## Cd5Hg3Te8 (Pm), Pm order with 46% unlike pairs
LDA results
heat of formation: -0.27 eV/atom

## SrCuH3 (Pm-3m)
rVV10 results
density of states N(E) averaged over approximately EF ± 0.2 eV: 0.052 states/eV per atom

## galena (lead sulfide) (Fm-3m), started as R3m
r²SCAN results
calculated minimum direct band gap: 0.673 eV
expt.: smallest direct gap = 0.41 eV (rocksalt, 300 K, direct)

## Cu2Sb (P4/nmm), -0.75% biaxial strain in the (001) plane
PET-OMAD-S (machine-learned potential) results
V/N: 15.6 Å³ per atom
expt.: unstrained Cu2Sb (P4/nmm): volume = 16.28 Å³/atom (diffraction)

## AgInSi (I4mm)
GGA-PBE results
density of states N(E) averaged over approximately EF ± 0.2 eV: 0.424 states/eV per atom
Fermi-surface average of vF: 10.09 10⁵ m/s

## Ti2MgSrO6 (I-42m)
GGA-PBEsol results
calculated bandgap energy: 2.23 eV

## ordered Si0.5Ge0.5 (P3m1)
GGA-PBEsol results
bulk modulus B0: 82 GPa

## α-silicon nitride, -1% biaxial strain in the (0001) plane
HSE06@PBE results
calculated bandgap energy: 6.29 eV
expt.: unstrained Si3N4 (P31c): optical gap = 5.6 eV (powder, diffuse reflectance edge)

## B2 cobalt monosilicide
WC results
remark: doubtful: it includes the strain energy of another functional's geometry
heat of formation: -0.48 eV/atom
expt.: CoSi (P213): formation enthalpy = -100 kJ/mol (298 K)

## 2H delafossite copper indium oxide, -3% biaxial strain in the (0001) plane, other dimensions held
GGA-PBEsol results
avg. NN distance rNN: 1.897 angstrom

## β-germanium nitride (P63/m)
GGA-PBE results
cell parameter a: 8.157 angstrom
lattice parameter c: 3.124 angstrom
calculated density: 5.054 g/cm^3
avg. NN distance rNN: 1.860 angstrom
shortest distance between germanium and a neighbouring atom: 1.858 angstrom
expt.: a = 8.038, c = 3.074 Å (powder); Ge3N4 (phase not stated): density = 5.25 g/cm³ (300 K)

## CuAgNi2 (Fm-3m)
GGA-PBEsol results
Fermi-surface average of vF: 1.951 10⁵ m/s
maximum local spin moment: 0.186 μ_B